DFT results

Q: What does DFT-PBEsol give for SrMgYTaO6 (F-43m)?
A: The V/N is 12.2 Å³ per atom.

Task: estimate the DFT-PBEsol result for Li5PS (No. 123).
Answer: V/N 13.9 Å³ per atom

Task: estimate the PET-MAD-S 1.6+D3(BJ) (machine-learned potential) result for Sr6Ca6SnSi5 (P-6) (-1.5% biaxial strain in the (0001) plane).
Answer: V/N 29.8 Å³ per atom

Q: What does DFT-r2SCAN give for Ta8Ru3Mg (No. 123)?
A: The V/N is 17.0 Å³ per atom.

Q: What does rev-vdW-DF2 give for Pb3Sb2O8 (No. 12)?
A: The V/N is 16.3 Å³ per atom.

Q: What does r2SCAN+rVV10 give for ordered MoS0.2Se0.8Te (No. 156)?
A: The V/N is 22.8 Å³ per atom.

Q: What does DFT-HSE06 give for Ag2CdGeS3Te (No. 6)?
A: The V/N is 25.4 Å³ per atom.

Task: estimate the DFT-r2SCAN result for Ge5Si4C (Imm2) (+1% biaxial strain in the (001) plane).
Answer: V/N 19.3 Å³ per atom

Task: estimate the SevenNet-l3i5 (machine-learned potential) result for BaBiF6 (R-3m) (at 8 GPa).
Answer: V/N 15.0 Å³ per atom

Task: estimate the DFT-HSE06 result for FePt5Zn4 (No. 123).
Answer: V/N 14.3 Å³ per atom

Q: What does rev-vdW-DF2 give for CdAl2SnO6 (No. 164) (+2% (0001) biaxial strain)?
A: The V/N is 11.5 Å³ per atom.

Task: estimate the PET-MAD-S 1.6 (machine-learned potential) result for rock-salt YTe.
Answer: V/N 29.1 Å³ per atom
Experimentally, it has a volume of 28.57 Å³/atom (diffraction).

Q: What does vdW-DF3-opt2 give for CO2 (No. 60) (P = 4.5 GPa)?
A: The V/N is 11.3 Å³ per atom.
Experimentally, CO2 (Pa-3) at ambient pressure has a volume of 14.82 Å³/atom (150 K, diffraction).

Task: estimate the SevenNet-l3i5 (machine-learned potential) result for LaFeO3 (No. 74) (-1.6% (001) biaxial strain).
Answer: V/N 12.3 Å³ per atom
In the lab, unstrained LaFeO3 (Pnma) shows a volume of 12.11 Å³/atom (diffraction).

Task: estimate the DFT-r2SCAN result for Sc5CuSe6S2 (No. 160).
Answer: V/N 23.5 Å³ per atom

Task: estimate the DFT-PBEsol result for Ca2YPt2PdGa3 (No. 38) (P = 3 GPa).
Answer: V/N 18.7 Å³ per atom

Task: estimate the DFT-PBEsol result for CsRbCdFeH6 (No. 156).
Answer: V/N 15.9 Å³ per atom

Task: estimate the rVV10 result for C2H2N2S (No. 62).
Answer: V/N 13.9 Å³ per atom

Task: estimate the r2SCAN+D3(BJ)-ATM result for C16H6F4N2O2 (No. 14) (P = 6 GPa).
Answer: V/N 8.3 Å³ per atom
Measurements on C16H6F4N2O2 (P21/c) at ambient pressure find a volume of 10.29 Å³/atom (100 K, diffraction).

Q: What does DFT-HSE06 give for Nb3Mo13 (Amm2) (at 20 GPa)?
A: The V/N is 14.8 Å³ per atom.

Q: What does PET-OMAD-S (machine-learned potential) give for ZnAuAlTe4 (No. 82)?
A: The V/N is 28.6 Å³ per atom.

Q: What does DFT-r2SCAN give for Mg4La4BiP3O2 (Amm2)?
A: The V/N is 20.7 Å³ per atom.

Task: estimate the MS-B86bl result for Cr6PdGa (No. 200).
Answer: V/N 12.0 Å³ per atom

Q: What does N12 give for B20 CoSi (P213)?
A: The V/N is 10.8 Å³ per atom.

Q: What does rVV10 give for C28H24N2O4S4 (No. 2) (P = 1 GPa) (remark: doubtful: the cell isn't fully relaxed)?
A: The V/N is 9.5 Å³ per atom.
Experiment gives C28H24N2O4S4 (P-1) at ambient pressure a volume of 10.78 Å³/atom (296 K, diffraction).

Q: What does MS1 give for ordered In0.75Ga0.25Sb (No. 121) (-1% [110] uniaxial strain)?
A: The V/N is 33.4 Å³ per atom.

Q: What does PET-OMat-S (machine-learned potential) give for CdI2-type PdTe2 (+3% (10-10) biaxial strain)?
A: The V/N is 26.3 Å³ per atom.
Measurements on unstrained PdTe2 (P-3m1) find a volume of 23.90 Å³/atom (113 K, diffraction).

Q: What does PET-MAD-S 1.6 (machine-learned potential) give for V3Si5Ge (No. 5)?
A: The V/N is 12.7 Å³ per atom.

Task: estimate the rVV10 result for ZnS (Cmcm).
Answer: V/N 19.2 Å³ per atom
In the lab, ZnS (16-layer polytype, P63mc) shows a volume of 19.78 Å³/atom (diffraction).

Task: estimate the DFT-r2SCAN result for Pd3Mg7 (No. 229).
Answer: V/N 19.8 Å³ per atom

Task: estimate the PET-OMAD-S+D3(BJ) (machine-learned potential) result for C16H6N4O4 (No. 4).
Answer: V/N 10.4 Å³ per atom
Experiment gives C16H6N4O4 (P21) a volume of 10.83 Å³/atom (100 K, diffraction).

Task: estimate the DFT-PBEsol result for Ag3Cu4 (No. 139) (-2% (001) biaxial strain).
Answer: V/N 13.6 Å³ per atom